Task: estimate the HSE06 result for tetragonal Ti2NbGe2 (space group #127).
Answer: calculated band gap 0.00 eV

Q: What does PBEsol give for the (0001) surface of Ti4Co3 (space group P63/m) (6.3 Å film)?
A: The surface formation energy is 2.32 J/m2.

Q: What does PBEsol give for SrPdIn (space group P-62m)?
A: The bulk elastic modulus is 61 GPa.

Q: What does PET-OMat-S (machine-learned potential) give for tetragonal RhPt2Ni2Al5 (space group #123)?
A: The single-crystal elastic constant C44 is 89.33 GPa, the VRH Poisson's ratio is 0.360, the speed of sound (longitudinal, polycrystalline) is 5.146 km/s, the polycrystalline transverse sound velocity is 2.405 km/s and the Debye temperature derived from elastic moduli is 339.2 K.

Q: What does LDA give for the (11-20) trigonal BaInTeO6 surface (space group #149) (10.9 Å slab)?
A: The DOS within ~0.2 eV of E_F is 1.184 states/eV per atom.

Task: estimate the HSE06 result for a film, in (100) orientation, of Mo2RuNi (~8 Å thick ({110} of the parent tetragonal lattice), outermost Ni replaced by Pt).
Answer: calculated band gap 0.00 eV

Task: estimate the r2SCAN result for hexagonal Nb2CoNi3 (space group #194) (remark: doubtful).
Answer: single-crystal elastic constant C44 73.55 GPa, VRH Poisson's ratio 0.286, speed of sound (longitudinal, polycrystalline) 5.593 km/s, polycrystalline transverse sound velocity 3.064 km/s and Debye temperature derived from elastic moduli 435.0 K

Q: What does r2SCAN give for Pb4At7I (space group Cm)?
A: The directionally averaged hole effective mass (harmonic mean) is 0.600 mₑ.

Task: estimate the r2SCAN result for the (100) tetragonal CaNi2SiAs surface (space group #107) (7.9 Å slab).
Answer: average nearest-neighbor distance ⟨d_NN⟩ 2.385 angstrom, slab thickness between the outermost nuclei 6.408 angstrom and shortest interatomic distance 2.186 angstrom

Q: What does HSE06 give for the (110) surface of BaYIn2 (space group P4/mmm) (5.5 Å film)?
A: The DOS within ~0.2 eV of E_F is 0.593 states/eV per atom.

Task: estimate the HISS result for a nitrogen atom occupying a sulfur lattice site (NS) (site 1 of 3) in trigonal In5Ga3Se5S3 (space group #156) (substitution level 1/9).
Answer: calculated HOMO-LUMO gap 0.586 eV

Q: What does r2SCAN give for a neutral indium vacancy (VIn) (site 3 of 6) in monoclinic In6GaTe4Se3 (space group #8) (calculated in a cell of 42 atoms)?
A: The DOS within ~0.4 eV of E_F is 0.344 states/eV per atom.

Q: What does r2SCAN give for the (010) surface of Ag2ZnGeS4 (space group Pmn21) (13.9 Å film)?
A: The electron affinity is 4.04 eV.

Q: What does MACE-MPA-0+D3(BJ) (machine-learned potential) give for KTaO3 (space group C2/c)?
A: The volume per atom is 16.3 A^3/atom.
Measurements on KTaO3 (Pm-3m) find a volume of 12.69 Å³/atom (298 K, diffraction).

Task: estimate the rev-vdW-DF2 result for the (11-20) surface of CaAu2Al (space group R-3m) (4.5 Å film) (remark: doubtful: it includes the strain energy of another functional's geometry).
Answer: surface formation energy 0.99 J/m2

Task: estimate the r2SCAN result for a neutral manganese vacancy (VMn) in tetragonal Cu4MnSe4 (space group #121) (36 atoms per supercell, pure elements as reference).
Answer: E_form 1.73 eV

Task: estimate the HSE06 result for K2AuIBr4 (space group C2/m) (remark: doubtful).
Answer: directionally averaged hole effective mass (harmonic mean) 0.275 mₑ

Task: estimate the r²SCAN+rVV10 result for a two-dimensional crystal of monoclinic Pb2HgO2Cl2 (space group #12) (1-layer slab).
Answer: average nearest-neighbor distance ⟨d_NN⟩ 2.401 angstrom, vertical height h between the lowest and highest atoms 4.305 angstrom, a 3.900 angstrom and lattice parameter b 11.82 angstrom

Q: What does PBEsol give for an aluminum atom occupying a gallium lattice site (AlGa) in rhombohedral Y3GaN (space group #166) (substitution level 1/7)?
A: The ΔE_sub is 0.34 eV.

Q: What does PET-MAD-S 1.6 (machine-learned potential) give for hexagonal Hf3N (space group #182)?
A: The Hill shear modulus is 90.81 GPa, the polycrystalline Young's modulus (Hill) is 225.7 GPa, the single-crystal elastic constant C11 is 259.1 GPa, the single-crystal elastic constant C12 is 100.7 GPa, the single-crystal elastic constant C13 is 75.52 GPa and the single-crystal elastic constant C33 is 292.5 GPa.

Q: What does HSE06 give for an arsenic atom occupying a phosphorus lattice site (As_P) in tetragonal BaV2P2 (space group #139) (substitution level 1/10)?
A: The DOS within ~0.4 eV of E_F is 0.478 states/eV per atom.

Q: What does HSE06 give for the (100) surface of TiIrAu (space group C2/m) (17.4 Å film)?
A: The DOS within ~0.2 eV of E_F is 0.487 states/eV per atom.

Q: What does PBEsol give for tetragonal La3Cu4Al4 (space group #121)?
A: The DOS within ~0.4 eV of E_F is 0.584 states/eV per atom.

Task: estimate the r²SCAN+rVV10+SOC result for A15 Nb3Si.
Answer: DOS within ~0.4 eV of E_F 1.020 states/eV per atom